According to GGA-PBEsol, MnRh2In4 (space group No. 123) has a V/N of 18.2 A^3/atom. At the Stillinger-Weber (force field) level, ordered Cd0.375Zn0.625Te (space group No. 160) shows a V/N of 30.3 A^3/atom. At the revTPSS level, LiBeP (space group No. 194) shows a V/N of 13.9 A^3/atom. In the lab, LiBeP (P4/nmm) shows a volume of 13.15 Å³/atom (diffraction). According to r²SCAN, SnCd2STe2 (space group No. 44) has a V/N of 26.9 A^3/atom.